{"compound": "MgZn2O3", "space_group": "P3m1", "system": "+2.4% uniaxial strain along [11-20]", "method": "HSE06", "calculated band gap [eV]": 2.76, "measured": "MgZn2O3 (alloy, P63mc): band gap = 3.99 eV (film, optical transmission)"}
{"compound": "KAgCl3", "space_group": "R-3c", "system": "initial structure: R-3c", "method": "LDA", "calculated band gap [eV]": 0.00}
{"compound": "TiSTe", "space_group": "P3m1", "method": "MS-PBEl", "calculated band gap [eV]": 0.00}
{"compound": "Ga3Al3Sb2PAs3", "space_group": "Cm", "method": "evGW0@PBEsol", "calculated band gap [eV]": 1.35}
{"compound": "ZrTa2SiC4", "space_group": "R3m", "method": "optPBE-vdW", "calculated band gap [eV]": 0.00}
{"compound": "Ti5Ir6Al", "space_group": "Immm", "method": "r²SCAN", "calculated band gap [eV]": 0.00}
{"compound": "ordered Ga1.5Al0.5NAs", "space_group": "Pm", "system": "(001) in-plane biaxial strain of -2%", "method": "MS0", "calculated band gap [eV]": 0.00}
{"compound": "MoSn4S10", "space_group": "P-3m1", "method": "PBEsol+DMFT", "calculated band gap [eV]": 0.00}
{"compound": "C8H4Cl2N2", "space_group": "C2/c", "system": "pressurized to 8 GPa", "method": "rVV10", "calculated band gap [eV]": 1.75}
{"compound": "ordered Zr0.5Ti0.5O2", "space_group": "I41md", "system": "pressurized to 12 GPa", "method": "HSE06", "calculated band gap [eV]": 4.06, "measured": "Zr0.5Ti0.5O2 (alloy, Pbcn) at ambient pressure: band gap = 3.65 eV (diffuse reflectance at room temperature)"}
{"compound": "CaBiO3", "space_group": "R-3", "method": "HLE17", "calculated band gap [eV]": 1.03}
{"compound": "La4NiO8", "space_group": "Cmmm", "method": "PBEsol+U", "calculated band gap [eV]": 0.84}
{"compound": "C6H16ClIN2Zn", "space_group": "C2/c", "system": "at 1 GPa", "method": "HSEsol", "calculated band gap [eV]": 5.89}
{"compound": "CoSn", "space_group": "Pm-3m", "system": "on the lattice of CoAl", "method": "vdW-DF-cx", "calculated band gap [eV]": 0.00, "measured": "unstrained CoSn (P6/mmm): band gap = 0 eV (metallic, no gap)"}
{"compound": "Tl2VSCl5", "space_group": "I4mm", "system": "(001) in-plane biaxial strain of +2%", "method": "HSE12", "calculated band gap [eV]": 2.47}
{"compound": "Zr3TaC2N2", "space_group": "R-3m", "system": "-1% biaxial strain in the (0001) plane", "method": "mTASK", "calculated band gap [eV]": 0.00}
{"compound": "NiAs-type aluminum arsenide", "system": "+2% strain applied along the [0001] axis", "method": "HSEsol+SOC", "calculated band gap [eV]": 0.00, "measured": "unstrained AlAs (F-43m): band gap = 2.16 eV"}
{"compound": "In5BiSe9", "space_group": "Cm", "method": "HSE06+D3(BJ)", "calculated band gap [eV]": 1.36}
{"compound": "CrSiO3", "space_group": "Pmma", "system": "at the lattice parameters of ZnSiO3", "method": "rev-vdW-DF2", "calculated band gap [eV]": 0.55}
{"compound": "TiVS4", "space_group": "P-3m1", "system": "on the lattice of HfVS4", "method": "r²SCAN+D3(BJ)-ATM", "calculated band gap [eV]": 0.00}
{"compound": "Tl3SO3F3", "space_group": "R3", "method": "PBEsol", "calculated band gap [eV]": 1.57}
{"compound": "Zr4Pt2NiPd", "space_group": "P1", "method": "HSE06", "calculated band gap [eV]": 0.00}
{"compound": "Ti2Cu3Al", "space_group": "Cmmm", "method": "r²SCAN", "calculated band gap [eV]": 0.00}
{"compound": "Rb2MnFeC6N6", "space_group": "Fm-3m", "system": "uniaxially strained by +1% along [111], zero transverse strain", "method": "PBEsol", "calculated band gap [eV]": 0.00}
{"compound": "HfS2", "space_group": "P-3m1", "system": "on the lattice of HfSe2", "method": "HSE06", "calculated band gap [eV]": 2.27, "measured": "unstrained HfS2 (1T layered, P-3m1): band gap = 2.0 eV"}
{"compound": "HfTiS3Se", "space_group": "Pm", "system": "on the lattice of HfZrS3Se", "method": "r²SCAN+rVV10", "calculated band gap [eV]": 0.57}
{"compound": "CoPtNi2Si4", "space_group": "Pm", "method": "r²SCAN", "calculated band gap [eV]": 0.00}
{"compound": "ScVO3", "space_group": "Pnma", "system": "+1% uniaxial strain along [010]", "method": "HSE06", "calculated band gap [eV]": 2.38}
{"compound": "BaTiPb2O6", "space_group": "P4mm", "method": "PBEsol", "calculated band gap [eV]": 0.30}
{"compound": "Mg2LuBiO6", "space_group": "R3", "method": "WC", "calculated band gap [eV]": 1.70}
{"compound": "CeNiMg", "space_group": "P-62m", "method": "SG4", "calculated band gap [eV]": 0.00}
{"compound": "Pb7S3Se3Te", "space_group": "R3m", "method": "HSE06", "calculated band gap [eV]": 0.82}